Measurements on unstrained PtSb (P63/mmc) find a volume of 20.20 Å³/atom (diffraction).
Task: estimate the r2SCAN result for NiAs-type PtSb (-2% biaxial strain in the (0001) plane).
Answer: volume 20.5 Å³/atom

Q: What does PET-MAD-S 1.6 (machine-learned potential) give for Ag4Cu5Sn2Sb [Cm, #8] (-4.5% biaxial strain in the (001) plane)?
A: The volume is 16.1 Å³/atom.

Q: What does PBEsol give for ZrTi3O8 [P-4m2, #115] (-1.5% uniaxial strain along [110])?
A: The volume is 12.0 Å³/atom.

Task: estimate the PBEsol result for In2GaAlO6 [R3, #146].
Answer: volume 10.9 Å³/atom

Task: estimate the PBEsol result for In7PAs6 [R3].
Answer: volume 27.8 Å³/atom

Q: What does SevenNet-0 (machine-learned potential) give for Hf3ZrO8 [P-4m2, #115] (+1% biaxial strain in the (100) plane)?
A: The volume is 11.5 Å³/atom.

Q: What does PBE give for NbTaCSi [P4/mmm, #123]?
A: The volume is 14.2 Å³/atom.

Task: estimate the PBEsol result for Au2In3Ag [R3m].
Answer: volume 22.3 Å³/atom

Task: estimate the MACE-MPA-0+D3(BJ) (machine-learned potential) result for Ba2OI2 [Ibam].
Answer: volume 35.5 Å³/atom

Q: What does PBE give for Mg6SSe5 [P3m1]?
A: The volume is 26.2 Å³/atom.

Task: estimate the PBEsol result for PbCaTa2O6 [P4/mmm, #123] (at 8 GPa).
Answer: volume 12.4 Å³/atom

Q: What does PBE give for Pb2Zn5S6Se [R3m]?
A: The volume is 24.2 Å³/atom.

Q: What does PBE give for Fe2Au7Cu19 [P4mm, #99]?
A: The volume is 13.5 Å³/atom.

As measured, unstrained BaTiO3 (R3m) has a volume of 12.84 Å³/atom (diffraction).
Q: What does PET-OMat-S+D3(BJ) (machine-learned potential) give for rhombohedral BaTiO3 (+1.2% biaxial strain in the (0001) plane)?
A: The volume is 13.4 Å³/atom.

In the lab, Cr2O3 (R-3c) shows a volume of 9.64 Å³/atom (diffraction).
Q: What does PBE give for alpha-Cr2O3?
A: The volume is 9.7 Å³/atom.

Task: estimate the PBE result for Sr2CaO3 [P-3m1, #164].
Answer: volume 16.4 Å³/atom

Task: estimate the SevenNet-l3i5 (machine-learned potential) result for Ta3NbO10 [Amm2, #38] (-1.6% biaxial strain in the (001) plane).
Answer: volume 17.5 Å³/atom

In the lab, GeO2 (P42/mnm) at ambient pressure shows a volume of 9.22 Å³/atom (diffraction).
Task: estimate the PBEsol result for rutile GeO2 (at 10 GPa).
Answer: volume 9.1 Å³/atom

Q: What does PET-OMat-S (machine-learned potential) give for PbCdS2 [Cm, #8] (-1.5% uniaxial strain along [001])?
A: The volume is 23.8 Å³/atom.

Q: What does PBEsol give for CdSnHg2S4 [Pmmm, #47]?
A: The volume is 20.9 Å³/atom.

Task: estimate the EAM (force field) result for TiW3 [C2/m, #12].
Answer: volume 16.3 Å³/atom

Q: What does PW91 give for Hf4Ta2CN5 [P-3m1, #164]?
A: The volume is 11.6 Å³/atom.

Q: What does PBE+D3(BJ) give for TiSn2PtS8 [P2/m, #10] (-2.25% uniaxial strain along [100])?
A: The volume is 20.1 Å³/atom.

Task: estimate the PBE result for MoRu3 [P3m1, #156] (+2% uniaxial strain along [0001]).
Answer: volume 14.4 Å³/atom